Simulation summary

LiCrTiO4 (No. 74)
functional: HSE06
computed direct gap Eg^dir: 3.63 eV

MnBr2 (No. 160)
functional: r²SCAN+U
E_f: -1.2 eV atom⁻¹
observed: MnBr2 (trigonal, P-3m1): formation enthalpy = -379 kJ/mol (298 K)

Hf2TeBr6 (No. 12)
functional: r²SCAN+rVV10
remark: the crystal is unstable
ΔE for Br(s) release: 1.31 eV atom⁻¹

ordered Rb0.5K1.5PtTe2 (No. 25)
functional: an optimally tuned hybrid (PBE-based, with a spin-orbit correction)
offset of the lowest direct gap above the band gap, calculated with the optimally tuned hybrid: 0.70 eV

paradamite (Zn2(AsO4)(OH))
functional: r²SCAN+rVV10
theoretical density: 4.68 g/cc
E_hull (compound itself excluded from the hull): -14 meV per atom
cohesive energy per atom: 4.08 eV atom⁻¹
observed: density = 4.55 g/cm³ (paradamite, measured specific gravity)

Ce2Sn3As5 (R-3m)
functional: r2SCAN
average volume per atom: 26 Å³/atom

BaAc2Si2O8 (No. 166)
functional: r2SCAN
E_hull (compound itself excluded from the hull): 16 meV per atom

Nb4AuCd (Cmmm)
functional: r2SCAN
bulk modulus K: 160 GPa

CuFeF4 (No. 7)
functional: r²SCAN+U
average volume per atom: 12 Å³/atom

LiLaTi2O6 (Pmmm), element: Li
functional: derived from the filling of voids (a learned potential's choice of filling)
interstitial lithium storage capacity: 78 mAh/g

pyrite-type PdSb2
functional: r2SCAN
average volume per atom: 23 Å³/atom
observed: volume = 22.45 Å³/atom (diffraction)

CsSc2AsS2 (No. 164)
functional: r²SCAN+rVV10
magnetization M: 0.0 μB/atom

NaCaP3O9 (No. 2)
functional: r2SCAN
E_f: -2.6 eV atom⁻¹

Bi2Th3O8I2 (No. 107)
functional: HSE06
computed direct gap Eg^dir: 2.96 eV

K2InCrCl6 (R-3m)
functional: r²SCAN+U
average volume per atom: 30 Å³/atom

CsCuMoSe4 (No. 82)
functional: r²SCAN+rVV10
E_f: -0.7 eV atom⁻¹

RbCd(CO3)F (No. 187)
functional: r2SCAN
average volume per atom: 15 Å³/atom
observed: RbCd(CO3)F (P-6c2): volume = 15.23 Å³/atom (293 K, diffraction)

Li2AlBS4 (P21)
functional: PBE
average volume per atom: 18 Å³/atom

Na5Mg3Ti2S10 (No. 12)
functional: PBEsol
magnetization M: 0.0 μB/atom

CuGaO(PO4) (No. 12)
functional: r2SCAN
theoretical density: 4.37 g/cc
E_hull (compound itself excluded from the hull): 21 meV per atom
cohesive energy per atom: 4.94 eV atom⁻¹

VI2Br (No. 12)
functional: r²SCAN+rVV10
average volume per atom: 33 Å³/atom

LaMgPd2 (No. 225)
functional: PBE
computed band gap: 0.0 eV

Hf3Ni4Sb4 (No. 38)
functional: r²SCAN+rVV10
theoretical density: 9.72 g/cc
cohesive energy per atom: 5.29 eV atom⁻¹

HoIr2Si (No. 141)
functional: PBE
remark: 4f moments left out
magnetization M: 0.0 μB/atom

Ac2S3 (P-3m1)
functional: r²SCAN+rVV10
theoretical density: 6.28 g/cc
E_hull (compound itself excluded from the hull): 59 meV per atom
cohesive energy per atom: 5.88 eV atom⁻¹
observed: Ac2S3 (bcc, I-43d): density = 6.75 g/cm³

CoNi2Sn4 (No. 12)
functional: r2SCAN
modulus of rigidity (G): 55 GPa
Young's modulus E: 143 GPa

MgTi2Si2 (No. 127)
functional: r2SCAN
theoretical density: 3.71 g/cc
E_hull (compound itself excluded from the hull): 135 meV per atom
cohesive energy per atom: 4.59 eV atom⁻¹
density of states at the Fermi level: 0.76 per eV per atom

PrMg4Pd2Pb (I4/mmm)
functional: r2SCAN
E_f: -0.5 eV atom⁻¹

LiGaS2 (No. 122)
functional: r²SCAN, averaged at 300 K
⟨mh*⟩: 0.98 m₀

Lu2(CN2)3 (No. 155)
functional: r²SCAN+D3
computed band gap: 4.0 eV

Y5Si3 (No. 193)
functional: the RPA on formation and cohesion (on PBEsol's orbitals)
formation energy in the random phase approximation: -0.78 eV atom⁻¹
E_coh (RPA): 4.92 eV atom⁻¹

Li3TaO4 (No. 13)
functional: PBE
average volume per atom: 10 Å³/atom
observed: volume = 9.40 Å³/atom (diffraction)